Task: estimate the HSE06 hybrid DFT result for AlB2BiO6 in #163.
Answer: computed VBM–CBM gap 5.6 eV

Q: What does HSE06 hybrid DFT give for Ca2O7SbTa in #115?
A: The computed VBM–CBM gap is 2.6 eV.

Task: estimate the HSE06 hybrid DFT result for NaInGe2O6 in C2/c.
Answer: computed VBM–CBM gap 4.4 eV

Q: What does GW (G0W0@r2SCAN) give for Al2Li2MgS5 in #4?
A: The computed VBM–CBM gap is 5.9 eV.

In experiments on Bi2MgO6 (trirutile, P42/mnm), the band gap is 1.66 eV (powder, UV-Vis diffuse reflectance).
Q: What does r2SCAN meta-GGA give for Bi2MgO6 in #150?
A: The computed VBM–CBM gap is 0.0 eV.

Q: What does HSE06+D3 give for Mo17RuS36 in #38?
A: The computed VBM–CBM gap is 1.1 eV.

Q: What does G0W0 with spin-orbit coupling give for Li3MgO5Ta in #2?
A: The computed VBM–CBM gap is 6.9 eV.

Q: What does GGA-PBEsol give for AlTe3Y4 in #13?
A: The computed VBM–CBM gap is 0.0 eV.

Q: What does r2SCAN meta-GGA give for Au7Ir3Zr5 in #8?
A: The computed VBM–CBM gap is 0.0 eV.

Q: What does HSE06 hybrid DFT give for AlIrO4 in #65?
A: The computed VBM–CBM gap is 1.1 eV.

Q: What does r2SCANh give for B16Cu15LiOSe31 in #1?
A: The computed VBM–CBM gap is 2.3 eV.

Q: What does HSEsol give for Ag15Cd7CuGe8Se32Sr in #1?
A: The computed VBM–CBM gap is 0.9 eV.